{"compound": "Sb2SeTe2", "system": "freestanding sheet, +2% uniaxial strain along the shortest lattice vector", "method": "HSE06@PBE", "theoretical minimum direct energy gap [eV]": 1.194}
{"compound": "2H-copper indium oxide", "system": "+1.6% isotropic strain within the (11-20) plane", "method": "HSE06", "theoretical minimum direct energy gap [eV]": 2.270}
{"compound": "Mg4STe3", "space_group": "P-4m2", "system": "+1.5% biaxial strain in the (001) plane", "method": "HSE06@PBE", "theoretical minimum direct energy gap [eV]": 2.901}
{"compound": "LiNa2CuTe2", "space_group": "P-6m2, No. 187", "system": "lattice parameters set to LiNa2CuSe2 values", "method": "LDA", "theoretical minimum direct energy gap [eV]": 1.687}
{"compound": "half-Heusler ScPtSb", "method": "GW (G₀W₀@PBEsol)", "theoretical minimum direct energy gap [eV]": 0.920}
{"compound": "lead indium niobate", "space_group": "Amm2, No. 38", "system": "+1% isotropic strain within the (100) plane", "method": "mBJ", "theoretical minimum direct energy gap [eV]": 3.737}
{"compound": "Nb2Se5", "space_group": "Pbam, No. 55", "method": "r2SCAN", "theoretical minimum direct energy gap [eV]": 0.326}
{"compound": "indium(I) chloride", "space_group": "I4/mmm, No. 139", "method": "rev-vdW-DF2", "theoretical minimum direct energy gap [eV]": 1.631}
{"compound": "bismuth(III) sulfide", "system": "freestanding sheet, +1.5% uniaxial strain along the shortest lattice vector", "method": "HSE06@PBE", "theoretical minimum direct energy gap [eV]": 2.018}
{"compound": "niobium iron antimonide", "space_group": "F-43m, No. 216", "system": "uniaxially strained by +3% along [001]", "method": "GW (G₀W₀@PBEsol)", "theoretical minimum direct energy gap [eV]": 0.812}
{"compound": "layered hexagonal aluminum nitride", "space_group": "P6_3/mmc, No. 194", "system": "-1.5% isotropic strain within the (10-10) plane", "observed": "AlN (F-43m): smallest direct gap = 5.93 eV (film, spectroscopic ellipsometry)", "method": "PBE", "theoretical minimum direct energy gap [eV]": 3.412}
{"compound": "pyrite-type zinc diselenide", "method": "HSE06", "theoretical minimum direct energy gap [eV]": 1.885}
{"compound": "lanthanum tantalate", "space_group": "Pmn2_1, No. 31", "method": "PBEsol", "theoretical minimum direct energy gap [eV]": 4.248}
{"compound": "InAl3O6", "space_group": "R3, No. 146", "method": "PW91", "theoretical minimum direct energy gap [eV]": 3.605}
{"compound": "LaLuAl2O6", "space_group": "I-42m, No. 121", "system": "+2% isotropic strain within the (001) plane", "method": "PBEsol", "theoretical minimum direct energy gap [eV]": 4.008}
{"compound": "HfTiZr2S8", "space_group": "C222", "system": "+1.5% biaxial strain in the (100) plane", "method": "GFN1-xTB (tight binding)", "theoretical minimum direct energy gap [eV]": 0.601}
{"compound": "niobium pentafluoride", "space_group": "I4/m, No. 87", "method": "HSE06@PBE", "theoretical minimum direct energy gap [eV]": 7.057}
{"compound": "BaCaSn2O6", "space_group": "Amm2, No. 38", "method": "r2SCAN+rVV10", "theoretical minimum direct energy gap [eV]": 2.630}
{"compound": "Sr2HfSnS6", "space_group": "P-3m1", "method": "HSE06", "theoretical minimum direct energy gap [eV]": 1.548}
{"compound": "CsCl-type potassium iodide", "observed": "KI (rocksalt, Fm-3m): band gap = 6.3 eV (80 K, direct, Γ15(3/2)-Γ1 interband threshold, optical absorption)", "method": "GW (G₀W₀@PBE)", "theoretical minimum direct energy gap [eV]": 5.597}
{"compound": "SiS2-type beryllium bromide", "system": "-3.6% [001] uniaxial strain, lateral dimensions fixed", "method": "PBE+D3", "theoretical minimum direct energy gap [eV]": 5.582}
{"compound": "germanium carbide", "space_group": "P3m1, No. 156", "system": "-4.5% isotropic strain within the (0001) plane", "method": "PBEsol", "theoretical minimum direct energy gap [eV]": 3.151}
{"compound": "CaBaHfZrO6", "space_group": "Pm, No. 6", "method": "HSE06@PBE", "theoretical minimum direct energy gap [eV]": 5.541}
{"compound": "MgGeN2", "space_group": "R3m", "observed": "MgGeN2 (Pna21): band gap = 4.28 eV (film, optical transmittance)", "method": "PBE", "theoretical minimum direct energy gap [eV]": 0.267}